Simulation summary

formula	symmetry	system	functional	remark	result	experiment
RhZnF6	P-3	-	optPBE-vdW	-	theoretical energy band gap 0.0 eV	-
PdCoB2	P2_1/c	-1% [010] uniaxial strain	PBEsol	-	average DOS within approximately ±0.4 eV of the Fermi level 0.456 states/eV per atom; strain energy per atom 0.577 meV/atom; uniaxial normal stress (compression negative) -2.243 GPa	-
RuSe2	Pa-3	-	optB88-vdW	-	atomic volume 18 Å³/atom	volume = 17.42 Å³/atom (diffraction)
Pd2TeSeS2	P21	-	PBEsol	-	lattice parameter along the a axis 5.628 Å; b-axis length 7.951 Å; lattice constant c 5.808 Å; volumetric mass density 6.179 g/cm3; mean NN distance 2.332 Å	-
C16H22O8	P-1	-	HSE06+D3(BJ)	doubtful: the cell isn't fully relaxed	atomic volume 9 Å³/atom	volume = 9.77 Å³/atom (293 K, diffraction)
Cd2Sn2SiO8	C2/m	-	PBEsol	-	ΔH_f -1.6 eV/atom	-
MgCu2GeSe4	I-4	-	PET-OMAD-S (machine-learned potential)	without LO-TO splitting	highest phonon wavenumber at q = 0 (without LO–TO splitting) 289 cm^-1	-
ScSe	P63/mmc	-	r2SCAN+rVV10	-	bulk modulus 90 GPa	-
C12H12S4	P2_1/c	-	r2SCAN+D3(BJ)	-	electron band mass 2.93 mₑ	-
Os6BSi2	P-62m	-	PET-OMat-S (machine-learned potential)	-	ΔH_f 0.0 eV/atom	-
Al2ScLaO6	P4/mmm	-	r2SCAN+rVV10	-	atomic volume 10 Å³/atom	-
InIrSr	Pnma	-	PBEsol	-	average DOS within approximately ±0.4 eV of the Fermi level 0.461 states/eV per atom	-
Ag7Cu2Co5	P4/mmm	-	PBEsol	-	volumetric mass density 10.13 g/cm3; mean NN distance 2.670 Å; lattice parameter along the a axis 2.670 Å; lattice constant c 27.04 Å; average Ag-site bond length (first coordination sphere) 2.747 Å	-
Ag2MgGeTe4	P1	-	PET-OMAD-S (machine-learned potential)	-	atomic volume 31 Å³/atom	-
As4Al2NSb5	Pm	-	r²SCAN	-	theoretical energy band gap 0.0 eV	-
Ga2PdCo2IrMn2	P-4m2	-1.2% isotropic strain within the (001) plane	r²SCAN	-	magnetic moment per atom 1.2 Bohr magnetons per atom	-
Cr4Al2SiC	P-6m2	-	PBEsol	-	lattice parameter along the a axis 2.743 Å; lattice constant c 28.72 Å; volumetric mass density 5.361 g/cm3; mean NN distance 2.308 Å; smallest first-neighbour distance of chromium 1.923 Å; longest Cr bond length in the first coordination shell 2.743 Å	-
In4AuP2	C2/m	-	PBEsol	-	atomic volume 23 Å³/atom	-
VSiO2	R-3m	-	r2SCAN+rVV10	doubtful: it includes the strain energy of another functional's geometry	ΔH_f -1.9 eV/atom	-
Mo2VSi3C6	P3m1	-	PBEsol	-	atomic volume 11 Å³/atom	-
Rh3Pb2S2	R-3m	+0.8% biaxial strain in the (0001) plane	r²SCAN	-	average DOS within approximately ±0.2 eV of the Fermi level 0.565 states/eV per atom; strain energy per atom 1.521 meV/atom; direction-averaged in-plane stress σ_ip (positive for tension) 1.389 GPa	-
Cd2PdPt3Y2	P3m1	-	PET-OMAD-S (machine-learned potential)	-	ΔH_f -0.8 eV/atom	-
KTl2TaSe4	I-42m	-	r²SCAN	-	bulk modulus 20 GPa	-
SnNbPb2O6	P4/mmm	-	r²SCAN	doubtful: two programs disagree under PBEsol	lattice constant c 8.167 Å	-
NiFe3	Immm	at p = 4 GPa	r²SCAN	-	magnetic moment per atom 2.2 Bohr magnetons per atom	-
NiCeAs2	P4/nmm	-	PBEsol	-	average DOS within approximately ±0.2 eV of the Fermi level 1.267 states/eV per atom; DOS spin polarization near E_F -4.83 %; highest spin moment of any atom 0.054 Bohr magnetons	-
CoRu7	P-6m2	-	r2SCAN+rVV10	-	average DOS within approximately ±0.2 eV of the Fermi level 0.840 states/eV per atom; DOS spin polarization near E_F -4.82 %; highest spin moment of any atom 1.765 Bohr magnetons	-
Fe4USi4	I4/m	-	HSE06	not the ground state; doubtful: it includes the strain energy of another functional's geometry	ΔH_f 0.1 eV/atom	-
pyrochlore Ru2Y2O7	-	-3% isotropic strain within the (001) plane	r²SCAN	-	theoretical energy band gap 0.0 eV	-
MgAl2Te4	Ama2	-	sX-LDA	-	theoretical energy band gap 1.3 eV	-
CsCl-type GaRh	-	-	r²SCAN	-	atomic volume 14 Å³/atom	volume = 13.55 Å³/atom (diffraction)
Cr8Al	I4/mmm	+1% uniaxial strain along [001]	WC	-	average DOS within approximately ±0.2 eV of the Fermi level 0.741 states/eV per atom	-